Simulation summary

Crystal; Space group; System; Theory; Calculated E_gap [eV]; experimental value
Ca2MnI6; P-31m; external pressure of 0.5 GPa; PBEsol+DMFT; 4.00; -
gamma-tungsten oxide (W18O49); -; -; DFT (PBEsol); 0.00; -
Sr2AuSbO6; C2/m; -; hybrid DFT (HSE06); 3.57; -
tantalum diselenide (TaSe2); R-3m; uniaxial ε_[1-100] = +2.4%, ε⊥ = 0; HSE06+D3(BJ); 0.00; unstrained TaSe2 (2H, P63/mmc): band gap = 0 eV (a metal, no gap)
VTiCN; R3m; -; DFT (LDA); 0.00; -
Sc2VAsO8; Amm2; (001) biaxial strain, ε = +0.75%; hybrid DFT (HSE06); 4.94; -
LaMnSbO6; P312; +2% biaxial strain in the (0001) plane, other dimensions held; hybrid DFT (HSE06); 3.86; -
C6H16Al2Cl4N2; P-1; -; HSE06+D3; 7.00; -
SrCd2P2; P-3m1; -; hybrid DFT (HSE06); 1.52; band gap = 1.29 eV (a direct gap, at 298 K, by photoluminescence, on a powder)
CdI2-type silicon disulfide; P-3m1; under +6.75% shear between [0001] and [1-100]; DFT (r2SCAN); 1.65; -
Rh3Ni3Ru2Al8; P4/mmm; P4/mmm configuration, 67% heteroatomic pairs; hybrid DFT (HSE06); 0.00; -
NiPd2Fe; P4/mmm; -; HSE03; 0.00; -